Q: What does DFT (PBEsol) give for IrCo₃ (P6̄m2) (-2% (0001) biaxial strain)?
A: The strain normal to the (0001) plane is 1.263 %.

Q: What does PET-MAD-S 1.6+D3(BJ) (machine-learned potential) give for Rb₂CsScF₆ (I4/m) (-1.2% (110) biaxial strain)?
A: The energy relative to the unstrained cell is 1.423 meV/atom and the mean in-plane stress, positive in tension is -0.933 GPa.

Task: estimate the DFT (PBEsol) result for lutetium orthoniobate (LuNbO₄) (P4̄m2).
Answer: lattice constant a 3.526 Å, lattice constant c 5.235 Å, density 8.468 g/cm³ and mean distance to the nearest neighbour 2.059 Å

Task: estimate the EAM (force field) result for hunchunite (Au₂Pb) (+1.2% (110) biaxial strain).
Answer: volume 21.3 Å³ per atom
In experiments on unstrained Au2Pb (Fd-3m), the volume is 20.75 Å³/atom (diffraction).

Task: estimate the DFT (PBE) result for La2ScInO6 (P21/c) (+2.25% shear strain between [010] and [001]).
Answer: theoretical band gap 3.51 eV

Task: estimate the DFT (PBEsol) result for MnZnO₃ (R32) (+3% biaxial (0001) strain at constant perpendicular cell length) (remark: doubtful).
Answer: mean electron effective mass 3.14 electron masses

Q: What does PET-OMAD-S (machine-learned potential) give for strontium bismuth tantalum oxide (SrBi₂Ta₂O₉) (I4/mmm) (-2% (001) biaxial strain)?
A: The volume is 13.1 Å³ per atom.
Experiment gives unstrained SrBi2Ta2O9 (I4/mmm) a volume of 13.85 Å³/atom (diffraction).

Task: estimate the DFT-LDA result for Ni₂AsBr (P6̄m2) (at a pressure of 10 GPa).
Answer: theoretical band gap 0.00 eV

Task: estimate the DFT (PBE) result for PtPdSi2 (Pmn21) (-1% biaxial strain in the (001) plane).
Answer: volume 15.1 Å³ per atom

Q: What does DFT (PBEsol) give for RuVO₄ (P2₁/c)?
A: The density is 6.580 g/cm³, the mean distance to the nearest neighbour is 1.929 Å, the lattice constant a is 4.786 Å, the lattice constant b is 4.768 Å, the lattice constant c is 4.778 Å and the β of the conventional cell is 90.47 °.

Q: What does DFT (PBE) give for Ta2O5 (Cmmm) (-1% biaxial strain in the (100) plane)?
A: The theoretical band gap is 2.16 eV.
As measured, unstrained Ta2O5 (phase not stated) has a band gap of 4.0 eV.

Q: What does PBE+D3(BJ) give for BaSnO2Te (P4/mmm)?
A: The density of states at the Fermi level is 0.335 states/eV per atom.

Task: estimate the DFT (PBEsol) result for InGa2As3 (C222).
Answer: volume 24.5 Å³ per atom

Q: What does DFT (PBEsol) give for HfZr2TiO8 (C222) (+0.8% uniaxial strain along [001])?
A: The theoretical smallest direct gap is 3.010 eV.

Task: estimate the HSEsol result for ruthenium diselenide (RuSe₂) (Pa3̄).
Answer: theoretical smallest direct gap 1.245 eV

Q: What does DFT-LDA give for Ce2SiGe (Pmn21)?
A: The formation energy is -0.60 eV per atom.

Task: estimate the rSCAN result for WPtTe4 (P2/m).
Answer: density of states within about 0.2 eV of the Fermi level 0.537 states/eV per atom

Q: What does r2SCAN+D3(BJ) give for dimagnesium silicate (Mg₂SiO₄) (P3̄m1) (remark: without LO-TO splitting)?
A: The highest zone-center phonon frequency is 992 cm⁻¹.
In experiments on Mg2SiO4 (spinel, Fd-3m), the highest zone-centre phonon is 837 cm⁻¹ (powder, micro-Raman).

Task: estimate the rev-vdW-DF2 result for Sn₂Si₃C₅ (R3m) (in the Ge₂Si₃C₅ lattice).
Answer: theoretical band gap 0.00 eV

Q: What does PBEsol+D3(BJ)-ATM give for InGaTe2 (P-6m2)?
A: The volume is 30.6 Å³ per atom.

Task: estimate the DFT (PBE) result for WMoCuAl₅ (P4/mmm).
Answer: density of states within about 0.2 eV of the Fermi level 0.117 states/eV per atom

Q: What does DFT (PBEsol) give for BaSi (Cmcm)?
A: The density of states within about 0.2 eV of the Fermi level is 0.344 states/eV per atom.

Task: estimate the GFN1-xTB (tight binding) result for WMoSe₄ (P6̄m2) (-0.75% (0001) biaxial strain).
Answer: volume 19.1 Å³ per atom

Q: What does DFT (PBEsol) give for wurtzite indium mononitride (P6₃mc) (+0.75% (0001) biaxial strain)?
A: The lowest optical phonon at the zone centre (negative if imaginary) is 85.32 cm⁻¹.